First-principles data

La2Co2GeSi in P4mm, tetragonal was studied in N12, where its mean atomic volume equals 19 Å3/atom.

Within r²SCAN, Hg5AuCu2 in I4/mmm, tetragonal is found to have a ρ of 14.56 g/cm3, an average distance from each atom to its closest neighbor of 2.976 Å, an a-axis lattice constant of 6.043 Å, a cell parameter along the c axis of 8.288 Å, an avg. distance from Au to its 12 NNs of 2.991 Å and an avg. distance from Hg to its 12 NNs of 2.991 Å.

GaAl2B2Sb5 in R3m, rhombohedral (under uniaxial strain of -1.5% in the [0001] direction) was studied in AM05, where its calculated electronic band gap equals 0.0 eV.

delafossite CuInO2 (under uniaxial strain of -1.5% in the [11-20] direction) was studied in PBEsol, where its strain-induced change in total energy equals 1.280 meV per atom and its stress along the uniaxial loading direction (positive for tension) equals -2.014 GPa.

ordered Sn0.25Ge0.75Pb2 in P3m1, trigonal was studied in HSE06 (remark: doubtful: it includes the strain energy of another functional's geometry), where its formation energy from the elements equals 0.3 eV/atom.

TiAg5 in P4/mmm, tetragonal was studied in MACE-MPA-0 (machine-learned potential), where its mean atomic volume equals 18 Å3/atom.

IrPt3Rh4 in R-3m, rhombohedral was studied in MACE-MPA-0 (machine-learned potential), where its elastic-constant Debye temperature TD equals 363.5 K.

2H-SnS2 (under biaxial strain of -3% in the (0001) plane) was studied in r²SCAN+D3(BJ) (remark: without LO-TO splitting), where its highest optical phonon frequency at Γ equals 370 cm-1. In the lab, unstrained SnS2 (P-3m1) shows a highest zone-centre phonon of 339 cm⁻¹ (single crystal, room-temperature far-infrared reflectivity).

Within PBEsol, ordered Ge0.25Si0.75 in P-4m2, tetragonal (at 0.5 GPa) (remark: without LO-TO splitting) is found to have a highest optical phonon frequency at Γ of 490 cm-1. In experiments on Ge0.25Si0.75 (diamond-type random alloy, Fd-3m), the highest zone-centre phonon is 502 cm⁻¹ (film, 300 K, Raman scattering).

Sr6Ca2N4Se in R3m, rhombohedral was studied in r²SCAN (remark: without LO-TO splitting), where its highest optical phonon frequency at Γ equals 443 cm-1.

Within LDA, Mg2CdZn2S5 in I-4m2, tetragonal (under biaxial strain of +1.5% in the (001) plane) is found to have a mean atomic volume of 21 Å3/atom.

Within PBEsol, Rb2Li2OBr2 in I4/mmm is found to have an average electron effective mass of 0.35 m₀.

Within HSE06, TaCuGe2 in P4/nmm, tetragonal is found to have a formation energy from the elements of -0.2 eV/atom.

Rb3Br2Cl in Cmcm was studied in LDA, where its calculated electronic band gap equals 3.9 eV.

ZrTiSi in P-62m was studied in rev-vdW-DF2, where its mean density of states in a window of roughly ±0.2 eV centred on EF equals 0.709 states/eV per atom.

ordered Cs0.25K0.75Cl in Cmmm, orthorhombic (under biaxial strain of +4.5% in the (010) plane) was studied in PBEsol, where its strain-induced change in total energy equals 14.79 meV per atom and its avg. in-plane stress (+ = tension) equals 1.379 GPa.

Ni3Sn4 in C2/m (+3.6% shear strain between [010] and [100]) was studied in PBEsol (remark: without LO-TO splitting), where its highest optical phonon frequency at Γ equals 246 cm-1.

ordered Sn0.25Ge0.75 in R3m, rhombohedral was studied in r²SCAN, where its wavenumber of the lowest-lying optical phonon at the Brillouin zone centre (negative if imaginary) equals 41.93 cm-1.

Within PBEsol, Sr3Sc2Li2O5Se2 in I4/mmm, tetragonal is found to have an average electron effective mass of 0.45 m₀.

Within HSE06, Ce2TeH4 in R-3m (remark: doubtful) is found to have a calculated electronic band gap of 2.4 eV.

Within r²SCAN, In2GaSb3 in Cmc21 is found to have a wavenumber of the lowest-lying optical phonon at the Brillouin zone centre (negative if imaginary) of 31.74 cm-1, a lattice thermal conductivity at 300 K, averaged over x, y and z of 9.500 W/(m·K) and an isotropic average of the lattice thermal conductivity tensor at 300 K in the absence of isotopic disorder of 9.558 W/(m·K).

HfTa3Pt8 in Immm, orthorhombic was studied in MACE-MPA-0 (machine-learned potential), where its bulk modulus B0 equals 240 GPa.

Within HSE06, Rh3Cu6InSn2 in C2/m, monoclinic (sheared by +3% between the [010] and [100] axes) is found to have a calculated electronic band gap of 0.0 eV.

RaMgPH in P3m1, trigonal (under biaxial strain of -0.5% in the (0001) plane) was studied in HSEsol, where its calculated electronic band gap equals 2.6 eV.